Computed values

r²SCAN predicts that InN (space group P-6m2) (remark: without LO-TO splitting) has a highest zone-center phonon frequency of 302 cm-1. When InN (F-43m) is measured, the highest zone-centre phonon is 457 cm⁻¹ (film, Raman scattering).
PET-OMat-S (machine-learned potential) predicts that CrB-type NbB (remark: without LO-TO splitting) has a highest zone-center phonon frequency of 591 cm-1.
PET-MAD-S 1.6 (machine-learned potential) predicts that SrIr2As2 (space group I4/mmm) (remark: without LO-TO splitting) has a highest zone-center phonon frequency of 254 cm-1.
MACE-MPA-0+D3(BJ) (machine-learned potential) gives Sc2HfZrN2O4 (space group C2) (remark: without LO-TO splitting) a highest zone-center phonon frequency of 815 cm-1.
rVV10 gives 1T-TaSe2 (remark: without LO-TO splitting) a highest zone-center phonon frequency of 250 cm-1.
GGA-PBEsol gives AgBiF4 (space group I41/amd) ((001) biaxial strain, ε = +1.6%) (remark: without LO-TO splitting) a highest zone-center phonon frequency of 407 cm-1.
r²SCAN+D3(BJ) gives CsTaOBrCl3 (space group P1) (remark: without LO-TO splitting) a highest zone-center phonon frequency of 620 cm-1.
GGA-PBEsol gives ScZrNi4Ga2 (space group P-6m2) (remark: without LO-TO splitting) a highest zone-center phonon frequency of 257 cm-1.
HSE12s gives HfZrCo2Zn (space group Imm2) (remark: without LO-TO splitting) a highest zone-center phonon frequency of 258 cm-1.
PET-OMAD-S (machine-learned potential) gives Cu2InGaSe2Te2 (space group C2) ((001) biaxial strain, ε = -3%) (remark: without LO-TO splitting) a highest zone-center phonon frequency of 230 cm-1.
DFT-LDA gives TaVPd2Al2 (space group P-4m2) (remark: without LO-TO splitting) a highest zone-center phonon frequency of 331 cm-1.
PET-OMAD-S (machine-learned potential) gives SnSi3CGe3 (space group Amm2) (remark: without LO-TO splitting) a highest zone-center phonon frequency of 648 cm-1.
GGA-PBEsol predicts that Au3Al (space group P4/mmm) (remark: without LO-TO splitting) has a highest zone-center phonon frequency of 171 cm-1.
HSE predicts that CaYPt2 (space group P4/mmm) (-0.75% uniaxial strain along [001]) (remark: without LO-TO splitting) has a highest zone-center phonon frequency of 233 cm-1.
HSE predicts that Rh4AgLi (space group Pmmm) (remark: without LO-TO splitting) has a highest zone-center phonon frequency of 541 cm-1.
r²SCAN gives Sr2H2O2ClBr (space group P3m1) (remark: without LO-TO splitting) a highest zone-center phonon frequency of 3768 cm-1.
PET-OMAD-S (machine-learned potential) gives ScZrW4 (space group F-43m) ((111) biaxial strain, ε = -2.25%) (remark: without LO-TO splitting) a highest zone-center phonon frequency of 279 cm-1.
MACE-MPA-0 (machine-learned potential) gives TaPd5 (space group Cmmm) ((010) biaxial strain, ε = +1.6%) (remark: without LO-TO splitting) a highest zone-center phonon frequency of 196 cm-1.
GGA-PBEsol predicts that SrPtCuZn (space group R3m) (+1.6% uniaxial deformation along [1-100]) (remark: without LO-TO splitting) has a highest zone-center phonon frequency of 228 cm-1.
HSE predicts that Al2Ga2P2AsSb (space group Pmm2) (remark: without LO-TO splitting) has a highest zone-center phonon frequency of 416 cm-1.
HSE gives Be2SnGeP4 (space group I-4) ((001) biaxial strain, ε = -1.5%) (remark: without LO-TO splitting) a highest zone-center phonon frequency of 627 cm-1.
HSE predicts that tetra-auricupride (AuCu) (remark: without LO-TO splitting) has a highest zone-center phonon frequency of 184 cm-1.
HISS gives MgScCu4 (space group F-43m) (remark: without LO-TO splitting) a highest zone-center phonon frequency of 284 cm-1.
WC gives SrHN (space group I4mm) (remark: without LO-TO splitting) a highest zone-center phonon frequency of 3188 cm-1.
PET-MAD-S 1.6 (machine-learned potential) gives CV2 (space group P-3m1) (+2.4% uniaxial deformation along [11-20]) (remark: without LO-TO splitting) a highest zone-center phonon frequency of 716 cm-1.
GGA-PBEsol predicts that Sc2S (space group P-3m1) (remark: without LO-TO splitting) has a highest zone-center phonon frequency of 349 cm-1.
PET-OMat-S (machine-learned potential) gives Ga2AlNAs2 (space group I-4m2) (at 5 GPa) (remark: without LO-TO splitting) a highest zone-center phonon frequency of 473 cm-1.
GGA-PBEsol gives Al3As2P (space group P3m1) (remark: without LO-TO splitting) a highest zone-center phonon frequency of 427 cm-1.
r²SCAN+D3(BJ) gives GaBNAs (space group P-6m2) (pressure: 1.5 GPa) (remark: without LO-TO splitting) a highest zone-center phonon frequency of 949 cm-1.
GGA-PBEsol gives stannite Cu2HgSnSe4 (remark: without LO-TO splitting) a highest zone-center phonon frequency of 224 cm-1.
MACE-MPA-0 (machine-learned potential) gives La2NiAs2 (space group I4/mmm) (remark: without LO-TO splitting) a highest zone-center phonon frequency of 293 cm-1.
GGA-PBEsol predicts that ZrRuN (space group P4/nmm) (remark: without LO-TO splitting) has a highest zone-center phonon frequency of 618 cm-1.